Computed values

[vdW-DF2] AlGeTe3 in Cmc2_1, 2D sheet, 2-layer-thick film: theoretical band gap = 0.00 eV
[GGA-PBEsol] Ca2Zn2SiGe in P-6m2, (11-20) slab, 4.2 Å thick layer: theoretical band gap = 0.00 eV
[r2SCAN+D3(BJ)] Ba2LaRhO6 in Fm-3m, (110) slab, 6.0 Å thick layer: theoretical band gap = 0.50 eV
[OFR2] NbIr2 in I4_1/amd: theoretical band gap = 0.00 eV
[HSE03] La2Au in Pnma: theoretical band gap = 0.00 eV
[AM05] Ba6Mg5Ag in Cmmm: theoretical band gap = 0.00 eV
[DFT-LDA] K2AgNiBr6 in R-3, (10-10) slab, 4.2 Å thick layer (remark: doubtful: the gap is so narrow that the bands may be crossed or inverted): theoretical band gap = 0.09 eV
[HSE12s] V7Sn in I4/mmm: theoretical band gap = 0.00 eV
[HSE06 hybrid DFT] NaTl2CrCl6 in P-3m1, (10-10) surface, 11.9 Å film: theoretical band gap = 3.92 eV
[HSEsol+SOC] ZnInAsTe in R3m, (11-20) slab, 4.3 Å thick layer: theoretical band gap = 2.35 eV
[LDA (VWN)] Bi2Te3 in Pnma, 2D sheet, 2-layer-thick film: theoretical band gap = 0.77 eV; vs expt.: Bi2Te3 (rhombohedral tetradymite, R-3m): band gap = 0.14 eV (film, 10 layers, 300 K, ARPES)
[HSE06 hybrid DFT] Sc3Te2Se2 in C2/m, (110) slab, 3.7 Å thick layer: theoretical band gap = 0.00 eV